* niobium nitride (space group I4₁md, #109): GGA-PBEsol bulk modulus 339 GPa; vs experiment: NbN (hexagonal epsilon-NbN, P63/mmc): bulk modulus 360 GPa (powder, synchrotron XRD in diamond-anvil cell)
* TaW₂Ge₃Si₃ (space group I4mm, #107): PET-OMat-S (machine-learned potential) bulk modulus 179 GPa